At the HSE06+BSE level, Mg2AsN3 (space group Cmc21) (+2.25% shear strain between [100] and [001]) shows a median energy of optical excitations of 7.799 eV.

At the GGA-PBEsol level, the titanium vanadium telluride Ti2VTe4 (space group P-1) ((001)-plane biaxial strain: +2.4%) shows a D(E) averaged from about 0.4 eV below to about 0.4 eV above E_F of 0.780 states/eV per atom, a largest local spin magnetic moment μ_spin of 1.873 μB, a strain-induced change in total energy of 7.522 meV per atom and a mean in-plane stress (negative in compression) of 2.079 GPa.

According to rVV10, C3H2F6O4S2 (space group P21) has a volume of 12 A^3/atom. As measured, it has a volume of 13.13 Å³/atom (294 K, diffraction).

At the rev-vdW-DF2 level, SnZnSSe (space group P3m1) ((0001)-plane biaxial strain: +3%) shows a m_e* of 0.13 m0.

At the r²SCAN level, the gadolinium iron germanide GdFeGe2 (space group Cmcm) (remark: doubtful: it relaxed to a cell whose proportions differ from the given one's by over 8%) shows a D(E) averaged from about 0.2 eV below to about 0.2 eV above E_F of 0.471 states/eV per atom, a spin polarization near the Fermi level of -27.53 % and a largest local spin magnetic moment μ_spin of 7.119 μB.

According to r²SCAN, the niobium tungsten molybdenum selenide NbWMoSe6 (space group Cm) (remark: doubtful: it includes the strain energy of another functional's geometry) has a heat of formation of -0.8 eV per atom.

At the HSE level, the tantalum gold carbide Ta2Au2C (space group R-3m) shows an elastic stiffness c33 of 306.3 GPa, an elastic stiffness c44 of 76.71 GPa, a VRH Poisson's ratio of 0.362, an isotropic aggregate V_P of 4.127 km/s, a transverse wave speed c_T in a polycrystalline solid of 1.920 km/s and a Θ_D (elastic) of 259.1 K.

According to GGA-PBEsol, the potassium ytterbium bromide KYbBr3 (space group Pm-3m) has a frequency of the lowest Γ-point optical mode (negative values denote imaginary frequencies) of -41.68 cm^-1, an average high-frequency dielectric constant of 3.025, a direction-averaged n(0) of 1.739 and an extraordinary minus ordinary refractive index of 0.000.